DFT results

formula; symmetry; case; functional; remark; result; experiment
CaBeSi2As4; I-4; -; hybrid DFT (HSE06); -; calculated bandgap energy 1.53 eV; -
cubic perovskite LiBaF3; -; -; DFT (r2SCAN); -; "cell parameter a 3.975 angstrom; crystal density 5.322 g/cm^3; average nearest-neighbor distance ⟨dNN⟩ 2.152 angstrom"; a = 3.992 Å (cubic inverse perovskite, powder, diffraction), density 5.24 g/cm³ (single crystal)
RbKCaSnO4; P2/m; (001) biaxial strain, ε = +3%; DFT (r2SCAN); -; "maximum distance from Rb to its first-shell neighbors 2.993 angstrom; out-of-plane strain ε⊥ for the (001) orientation -1.552 %"; -
TaWTi; Amm2; -; DFT-PBEsol; -; average volume per atom 16.4 Å3/atom; -
Al4NP3; Amm2; -; DFT-PBEsol; -; E_form -0.60 eV atom⁻¹; -
Ti2MoSi6; C222; -; DFT-PBEsol; -; E_form -0.66 eV atom⁻¹; -
ZrPdNiSi2; I-4m2; -; DFT-PBEsol; -; lowest q = 0 optical phonon frequency ν_opt (minus sign if imaginary) 114.9 cm-1; -
bct Si; I4/mmm; at 4 GPa; optB88-vdW; -; calculated smallest valence-to-conduction band gap at the same k-point 0.371 eV; Si (diamond, Fd-3m) at ambient pressure: smallest direct gap 3.4 eV (approximate)
NaGaTe2; I4/mcm; -; DFT-PBEsol; doubtful: the gap is so narrow that the bands may be crossed or inverted; calculated smallest valence-to-conduction band gap at the same k-point 0.228 eV; -
ordered NbAs0.5P0.5; Pc; [100]–[010] shear strain: +1.8%; PET-OMat-S+D3(BJ) (machine-learned potential); -; "energy difference ΔE with respect to the unstrained lattice 1.164 meV atom⁻¹; σ_shear 1.248 GPa"; -
Ba3Au2Cd2As4; P-3m1; in the unit cell of Ba3Au2Zn2As4; TASK; -; calculated bandgap energy 0.00 eV; -
Ta3WCo2; Fmm2; -; OFR2; -; E_form -0.19 eV atom⁻¹; -
ordered Ba2Sb0.5As0.5; P4/mmm; -; PET-OMat-S (machine-learned potential); -; "elastic constant C44 7.27 GPa; νH 0.298; polycrystalline longitudinal sound velocity 2.869 km/s; speed of sound (shear waves, polycrystal) 1.539 km/s; Debye temperature ΘD from the average sound velocity 144.8 K"; -
CsBa2TaO5; Immm; -; HLE16; doubtful; effective mass of electrons 1.32 m_0; -
Ba2SrIn; P4mm; -; hybrid DFT (HSE06); -; incompressibility 13 GPa; -
MnFe2In; Fm-3m; -; hybrid DFT (HSE06); doubtful: it includes the strain energy of another functional's geometry; E_form 0.57 eV atom⁻¹; -